Calculated properties

Q: What does PBEsol0 give for Rb4F3Br (Pmmm) (with the lattice vectors of Cs4F3Br)?
A: The theoretical bandgap is 5.99 eV.

Q: What does BLYP give for CoCu7 (P-6m2) (on the lattice of Cu7Ag)?
A: The magnetic moment per atom is 0.16 μ_B/atom.

Task: estimate the r2SCAN+D3(BJ) result for VSeS (Pm) (with the lattice vectors of TaSeS).
Answer: magnetic moment per atom 0.34 μ_B/atom

Task: estimate the r2SCAN0 result for CdCu2SiSe3Te (Cm) (at a pressure of 0.5 GPa).
Answer: theoretical bandgap 2.28 eV

Q: What does DFT (r2SCAN) give for FeNi (R-3m)?
A: The density is 8.495 g/cm3, the nearest-neighbor distance averaged over all atoms is 2.511 Å, the cell parameter a is 2.511 Å, the c-axis length is 12.30 Å and the minimum Ni–neighbor distance d_min is 2.511 Å.
Experiment gives FeNi (tetrataenite, P4/mmm) a density of 8.28 g/cm³.

Task: estimate the DFT (r2SCAN) result for CoGdC2 (Cc).
Answer: lowest optical-branch frequency at the BZ center (negative for an imaginary mode) 100.3 cm⁻¹

Q: What does hybrid DFT (HSE06) give for TaKO3 (Cmmm)?
A: The atomic volume is 13.4 Å^3/atom.
When TaKO3 (Pm-3m) is measured, the volume is 12.69 Å³/atom (298 K, diffraction).

Q: What does r2SCAN+D3(BJ) give for C8H7NSe2 (P21)?
A: The mh* (harmonic average over directions) is 4.522 m_0.

Task: estimate the SCAN result for Ca2Au4GaGe3 (P-4m2) (at 8 GPa).
Answer: theoretical bandgap 0.00 eV

Q: What does DFT-PBEsol give for BiInSe2 (C2/c) (with the lattice vectors of InBiS2)?
A: The average DOS within approximately ±0.2 eV of the Fermi level is 0.177 states/eV per atom.

Task: estimate the DFT (r2SCAN) result for Al2BaO4 (P6322) ((0001)-plane biaxial strain: -1.2%).
Answer: electron effective mass m* 0.46 m_0

Task: estimate the DFT-PBEsol result for H-type La2Si2O7 (+1.6% [010] uniaxial strain).
Answer: lowest optical-branch frequency at the BZ center (negative for an imaginary mode) 44.79 cm⁻¹, mean high-frequency relative permittivity 3.737 and direction-averaged n(0) 1.933
In experiments on unstrained La2Si2O7 (phase not stated), the refractive index is 1.762 (at 589 nm, greatest principal value).

Q: What does SevenNet-l3i5 (machine-learned potential) give for Pt2RhCoAl4 (Cmmm) (remark: without LO-TO splitting)?
A: The highest-frequency Γ mode without LO–TO splitting is 319 cm⁻¹.

Task: estimate the MACE-MPA-0 (machine-learned potential) result for Al6CoGe2 (P-62c).
Answer: heat of formation -0.01 eV/atom

Q: What does DFT-PBEsol give for BaBi2HfO6 (R3)?
A: The median optical transition energy is 5.886 eV.

Q: What does DFT-PBEsol give for AgBC4P4 (P-43m)?
A: The theoretical lowest direct bandgap is 2.910 eV.

Q: What does MACE-MPA-0 (machine-learned potential) give for Al4CuNi2 (R-3m) (remark: without LO-TO splitting)?
A: The highest-frequency Γ mode without LO–TO splitting is 306 cm⁻¹.

Task: estimate the hybrid DFT (HSE06) result for InGaZnO4 (R3m) (-3% biaxial strain in the (11-20) plane).
Answer: theoretical lowest direct bandgap 3.057 eV
In experiments on unstrained InGaZnO4 (R-3m), the band gap is 3.27 eV (powder, optical gap).

Q: What does DFT-PBEsol give for WTiN (P4/nmm)?
A: The lowest optical-branch frequency at the BZ center (negative for an imaginary mode) is 131.2 cm⁻¹.

Q: What does DFT (LDA) give for demicheleite-(Br) (BiSBr) ((010)-plane biaxial strain: +2.4%)?
A: The theoretical bandgap is 1.87 eV.
In the lab, unstrained BiSBr (SbSI type, Pnma) shows a band gap of 1.88 eV.

Q: What does SCAN give for MnGe2O5 (P-1) (with the lattice vectors of HgGe2O5)?
A: The largest atomic spin magnetic moment is 4.567 Bohr magnetons.

Task: estimate the DFT-PBEsol result for Nb2TiTa2C5 (R3m) (at 2 GPa).
Answer: average DOS within approximately ±0.2 eV of the Fermi level 0.305 states/eV per atom

Task: estimate the MS1 result for YMnCuAs2 (I-4m2) (on the lattice of YMnCuP2).
Answer: magnetic moment per atom 0.38 μ_B/atom

Q: What does rVV10 give for Ti4Te5S3 (Cm)?
A: The heat of formation is -0.94 eV/atom.